Computed values

- BInN2 (P-6m2, no. 187): rev-vdW-DF2 energy of formation 0.96 eV/atom
- NbO8Rb3 (I-42m, no. 121): SevenNet-0 (machine-learned potential) energy of formation -1.39 eV/atom
- one-dimensional long-period superstructure PdCu3 (P4/mmm): DFT-r2SCAN (remark: doubtful: it includes the strain energy of another functional's geometry) energy of formation -0.10 eV/atom
- HfKLaO4 (P4/nmm, no. 129): DFT-r2SCAN energy of formation -3.43 eV/atom
- AlCdS4Sb (I-4, no. 82): DFT-PBE (remark: doubtful: it includes the strain energy of another functional's geometry) energy of formation -0.57 eV/atom
- tetragonal BaTiO3 (P4mm): MS2 (remark: doubtful: it includes the strain energy of another functional's geometry) energy of formation -3.20 eV/atom; vs measured: formation enthalpy -1641 kJ/mol, or -3.402 eV/atom (tetragonal)
- AlC2Ti3 (P6_3/mmc, no. 194): DFT-PBE energy of formation -0.83 eV/atom
- Ru2Th (Fd-3m, no. 227): DFT-PBEsol energy of formation -0.28 eV/atom; vs measured: formation enthalpy -86.5 kJ/mol, or -0.299 eV per atom (give or take 0.017, by direct synthesis calorimetry)
- HISe2Y2 (Pmm2, no. 25): DFT (LDA) (remark: doubtful: it includes the strain energy of another functional's geometry) energy of formation -1.67 eV/atom
- Eu2Ga8Ir3Tm (Immm, no. 71): PBE+U energy of formation -0.50 eV/atom
- B2Ga2InP5 (I-4m2, no. 119): DFT-PBEsol energy of formation -0.11 eV/atom
- As2MgSi (Pna2_1, no. 33): vdW-DF-cx energy of formation -0.29 eV/atom
- HfN3Ti2 (P-3m1, no. 164): DFT-PBEsol energy of formation -1.93 eV/atom
- Br4CCa4 (I4/mmm, no. 139): PET-MAD-S 1.6+D3(BJ) (machine-learned potential) energy of formation -1.64 eV/atom
- tetragonal perovskite O3SnSr: DFT-PBEsol (remark: doubtful: it includes the strain energy of another functional's geometry) energy of formation -2.34 eV/atom
- Ag5In3O4 (P2, no. 3): DFT-r2SCAN energy of formation -0.35 eV/atom
- C7Ta6V (Immm, no. 71): DFT-PBEsol energy of formation -0.64 eV/atom
- Al3O6Y (R3, no. 146): TPSS (remark: doubtful: it includes the strain energy of another functional's geometry) energy of formation -3.19 eV/atom
- MgPbS5Zn3 (R3m, no. 160): PW91 energy of formation -0.85 eV/atom
- Ag3LaSi2 (P6/mmm, no. 191): DFT-PBE energy of formation -0.13 eV/atom
- C2Ge2Si3Sn (Cm, no. 8): LAK (remark: doubtful: it includes the strain energy of another functional's geometry) energy of formation 0.46 eV/atom
- Al5BiSb4 (R3m, no. 160): PET-OMat-S+D3(BJ) (machine-learned potential) energy of formation 0.00 eV/atom
- AlB2N2P (P-6m2): r²SCAN+D3(BJ) (remark: doubtful: it includes the strain energy of another functional's geometry) energy of formation -0.27 eV/atom
- TiSn3S8 (R-3m): PW91 (remark: doubtful: it includes the strain energy of another functional's geometry) energy of formation -0.57 eV/atom
- ordered Hf0.5Zr0.5O2 (P4/mmm, no. 123): TPSS (remark: doubtful: it includes the strain energy of another functional's geometry) energy of formation -3.51 eV/atom
- Mo2O7SeVW (Cm, no. 8): PBE+D3(BJ) energy of formation -1.74 eV/atom
- MoSn2Te6 (C2/m): rev-vdW-DF2 energy of formation -0.09 eV/atom
- Si8Ti3V (C222, no. 21): DFT-PBEsol energy of formation -0.64 eV/atom
- Ca2LiO6Os (Fm-3m, no. 225): WC energy of formation -2.17 eV/atom
- Ba2O6SnTi (Fm-3m, no. 225): MACE-MPA-0 (machine-learned potential) energy of formation -2.78 eV/atom
- AlInPSb (P3m1, no. 156): optB86b-vdW energy of formation -0.14 eV/atom
- O4SiZr (P-42_1m, no. 113): LAK energy of formation -3.12 eV/atom; vs measured: O4SiZr (zircon, I41/amd): formation enthalpy -2033.4 kJ/mol (298 K)